First-principles data

[BLYP] NaCl-type LiI: C33 = 22.1 GPa, C44 = 13.4 GPa, C66 = 13.4 GPa [measured: C44 = 14.15 GPa (295 K, adiabatic constant)]
[PBE] tetragonal Na3SbS4 in P-421c: lattice constant a = 7.228 Å, c-axis length = 7.386 Å [measured: a = 7.16, c = 7.291 Å (tetragonal, powder, structural analysis from earlier work)]